When triclinic BaZrH2Cl8 in P-1, #2 is calculated with HSE06, the calculated direct gap Eg^dir is 4.66 eV and the calculated fundamental gap including spin–orbit effects is 4.60 eV.
When Cs5Ga3Se7 in C2/m is calculated with HSE06, the calculated direct gap Eg^dir is 3.25 eV and the calculated fundamental gap including spin–orbit effects is 3.22 eV.
We ran r²SCAN on tetragonal KCuO in I4/mmm, #139 and found that its calculated direct gap Eg^dir is 1.70 eV.
We ran HSE06 on trigonal Rb3Na2PbF9 in P-3m1, #164 and found that its calculated direct gap Eg^dir is 3.43 eV, its calculated fundamental gap including spin–orbit effects is 3.44 eV and its calculated minimum direct band gap with spin-orbit coupling is 3.44 eV.
When KCdBr2Cl in P21/m is calculated with r²SCAN+rVV10, the calculated direct gap Eg^dir is 3.70 eV.
We ran HSE06 on orthorhombic BaIn4Se7 in Pmn21, #31 and found that its calculated direct gap Eg^dir is 2.08 eV and its calculated fundamental gap including spin–orbit effects is 2.03 eV.
When orthorhombic yttrium orthochromite in Pnma, #62 is calculated with HSE06, the calculated direct gap Eg^dir is 4.50 eV.
We ran HSE06 on Ac6TeO12 in R-3 and found that its calculated direct gap Eg^dir is 4.24 eV, its calculated fundamental gap including spin–orbit effects is 4.02 eV and its calculated minimum direct band gap with spin-orbit coupling is 4.15 eV.
We ran r²SCAN+rVV10 on triclinic C4H4BrCu3N6 in P-1, #2 and found that its calculated direct gap Eg^dir is 2.32 eV.
When monoclinic YCuTe2 in P2/m, #10 is calculated with r²SCAN+rVV10, the calculated direct gap Eg^dir is 0.81 eV and the calculated fundamental gap including spin–orbit effects is 0.10 eV. Experimentally, YCuTe2 (low-temperature trigonal, P-3m1) has a band gap of 0.6 eV (ceramic).
We ran HSE06 on monoclinic C9H16O5S in P21, #4 and found that its calculated direct gap Eg^dir is 6.26 eV and its calculated fundamental gap including spin–orbit effects is 6.24 eV.
We ran HSE06 on orthorhombic AlRhSe3 in Pnma, #62 and found that its calculated direct gap Eg^dir is 2.17 eV and its calculated fundamental gap including spin–orbit effects is 2.09 eV.
We ran HSE06 on Fr2TcBr6 in Fm-3m and found that its calculated direct gap Eg^dir is 2.80 eV.
We ran HSE06 on MgMnTe4 in P21/c and found that its calculated direct gap Eg^dir is 1.27 eV and its calculated fundamental gap including spin–orbit effects is 1.09 eV.
When triclinic ordered CaZr0.5Ti0.5SiO5 in P-1, #2 is calculated with GW (G0W0@r²SCAN), the calculated direct gap Eg^dir is 5.83 eV, the QP weight at the VBM is 0.76, the QP weight at the CBM is 0.74, the calculated fundamental gap including spin–orbit effects is 5.80 eV and the calculated minimum direct band gap with spin-orbit coupling is 5.83 eV.
We ran HSE06 on monoclinic Na2CrNpO6 in P21/c, #14 and found that its calculated direct gap Eg^dir is 2.17 eV.
When triclinic TeSe2 in P1, #1 is calculated with HSE06, the calculated direct gap Eg^dir is 1.14 eV, the calculated fundamental gap including spin–orbit effects is 0.98 eV and the calculated minimum direct band gap with spin-orbit coupling is 1.00 eV.
When monoclinic Cr(BF4)2 in C2/c, #15 is calculated with HSE06, the calculated direct gap Eg^dir is 4.30 eV.
We ran HSE06 on Cs2CdI3Cl in Immm and found that its calculated direct gap Eg^dir is 3.10 eV, its calculated fundamental gap including spin–orbit effects is 2.65 eV and its calculated minimum direct band gap with spin-orbit coupling is 2.79 eV.
When tetragonal KNa2TaO4 in I-42m, #121 is calculated with HSE06, the calculated direct gap Eg^dir is 5.97 eV, the calculated fundamental gap including spin–orbit effects is 5.68 eV and the calculated minimum direct band gap with spin-orbit coupling is 5.96 eV.
When rhombohedral Ba2Sr(PO4)2 in R-3m, #166 is calculated with HSE06, the calculated direct gap Eg^dir is 7.21 eV and the calculated fundamental gap including spin–orbit effects is 7.16 eV.
We ran HSE06 on orthorhombic BaLaCuCmO5 in Cmmm, #65 and found that its calculated direct gap Eg^dir is 3.35 eV.
When CaPbCu2F8 in I-4 is calculated with HSE06, the calculated direct gap Eg^dir is 4.21 eV and the calculated fundamental gap including spin–orbit effects is 4.10 eV.
When CsScVF6 in Imma is calculated with HSE06, the calculated direct gap Eg^dir is 2.83 eV.